| crystal | symmetry | case | expt. | functional | remark | result |
|---|---|---|---|---|---|---|
| (010)-oriented TaWSi4 surface | No. 65 | t_film = 15.9 Å | - | r2SCAN+SOC | - | density of states within about 0.2 eV of the Fermi level 0.298 states/eV per atom |
| WTe2 | No. 31 | 2D sheet, 1-layer-thick film | WTe2 (Pmn21): work function 4.9 eV ((001) face, laser ARPES) | r2SCAN+D3(BJ) | - | work function 4.6 eV |
| β-GaSe | P63/mmc | sheet, 3 layers | - | LDA | - | mean electron mass 0.12 m_e |
| ordered Ga0.5Al0.5N | No. 156 | biaxially strained by +1.6% in the (0001) plane | - | PBEsol | - | lattice constant a 3.197 Å; lattice constant c 10.10 Å |
| Bi3SbTe6 | - | neutral missing Te atom (v(Te)) (site 1 of 6) in a sheet, 20-atom supercell, referenced to the pure elements | - | PBEsol+D3 | doubtful: it includes the strain energy of another functional's geometry | defect formation energy 1.4 eV |
| ZnSiN2 | No. 156 | neutral missing Zn atom (v(Zn)), 36-atom supercell | - | PBE | doubtful | calculated widest gap near the Fermi level 0.815 eV |
| IrO2 | P42/mnm | In substituting for Ir, 1 in 8 | - | vdW-DF-C09 | - | density of states within about 0.4 eV of the Fermi level 0.468 states/eV per atom |
| BeO | P42/mnm | - | volume 6.97 Å³/atom (diffraction) | Tersoff (force field) | - | volume 8 Å³/atom |
| nevskite (BiSe) | No. 164 | neutral Bi on the Se site (Bi(Se)) (site 3 of 3), 36-atom supercell, Bi-rich conditions | - | MACE-MPA-0+D3(BJ) (machine-learned potential) | - | defect formation energy 0.1 eV |
| ordered Ba0.5Sr0.5Hf0.5Ti0.5O3 | No. 25 | - | - | MACE-MPA-0 (machine-learned potential) | doubtful: the cell and its end members may not have kept one structure | energy of mixing from BaSrTi2O6 and BaSrHf2O6 in the Cm structure 4.676 meV/atom |
| ordered K0.5Na1.5TeO3 | No. 147 | - | - | PBEsol | - | volume 16 Å³/atom |
| (110)-oriented zinc-blende GaAs surface | No. 216 | t_film = 10.2 Å | surface energy 0.86 J/m² (zinc-blende, (110) face) | SCAN | doubtful: it includes the strain energy of another functional's geometry | surface energy 0.7 J/m2 |
| wurtzite GaP | No. 186 | - | GaP (zincblende, F-43m): formation enthalpy -100.4 kJ/mol (298.15 K) | PET-MAD-S 1.6 (machine-learned potential) | - | energy of formation -0.5 eV/atom |
| WSSe | No. 164 | 2D sheet, thickness of 2 layers | - | HSE06@PBE | - | electron affinity 3.1 eV |
| ordered In0.75Al0.125Ga0.125Se | No. 111 | - | - | PET-OMAD-S (machine-learned potential) | - | energy of formation -0.5 eV/atom |
| CdZnTe2 | P3m1 | Al substituting for Cd (site 3 of 3), 1 in 9 | - | LDA | doubtful: it includes the strain energy of another functional's geometry | substitution energy 0.8 eV |
| TiVO4 | No. 26 | - | - | r²SCAN | doubtful: it includes the strain energy of another functional's geometry | energy of formation -2.9 eV/atom |
| CsTlTiF6 | No. 156 | - | - | PBEsol | doubtful: the cell and its end members may not have kept one structure | energy of mixing from Tl2TiF6 and Cs2TiF6 in the P-3m1 structure 4.540 meV/atom |
| In2ScGa3N6 | No. 8 | - | - | MACE-MPA-0 (machine-learned potential) | - | volume 14 Å³/atom |
| zinc-blende TaC | - | - | TaC (Fm-3m): volume 11.04 Å³/atom (diffraction) | r²SCAN | - | volume 14 Å³/atom |
| ordered W0.25Mo0.75N | No. 164 | neutral missing N atom (v(N)) (next to 6 Mo), 32-atom supercell | - | r²SCAN | - | density of states within about 0.4 eV of the Fermi level 0.379 states/eV per atom |
| C4Si | No. 166 | neutral C on the Si site (C(Si)), 70-atom supercell, C-rich conditions | - | r2SCAN+rVV10 | - | defect formation energy 1.8 eV |
| GeTe | - | 2D sheet | - | PBE | doubtful | lattice constant b 4.367 Å |
| LiF | No. 225 | - | band gap 14.2 eV | PBEsol | - | calculated band gap 9.1 eV |
| TaNb2C3 | P-3m1 | - | - | PET-MAD-S 1.6 (machine-learned potential) | - | volume 11 Å³/atom |
| Sn3Ge4Si3 | P1 | neutral Sn-on-Ge antisite (next to 2 Ge, 1 Si and 1 Sn), 30-atom cell, from the pure elements | - | PBEsol | - | defect formation energy 0.1 eV |
| ordered InAs0.6Sb0.4 | No. 8 | - | - | rev-vdW-DF2 | - | volume 32 Å³/atom |
| BaTa2O6 | Pbam | (100) surface, 12.2 Å film | - | LDA | doubtful: it includes the strain energy of another functional's geometry | surface energy 1.0 J/m2 |
| (010)-oriented ordered NbAs0.75P0.25 surface | No. 8 | t_film = 3.4 Å | - | r²SCAN | - | mean distance to the nearest neighbour 2.462 Å; distance between the film's outermost nuclei 4.826 Å; shortest distance between two atoms 2.413 Å |
| TaSi3C4 | P3m1 | neutral C vacancy (site 2 of 4), 32-atom cell | - | AM05 | - | density of states within about 0.4 eV of the Fermi level 0.303 states/eV per atom |
| GeSn3PO7 | No. 1 | two dopants in close proximity | - | PBE | - | shortest distance between the two P atoms 2.203 Å |
| Hf2TiS6 | No. 12 | 2D sheet, thickness of 2 layers | - | r2SCAN+D3(BJ) | - | electron affinity 5.6 eV |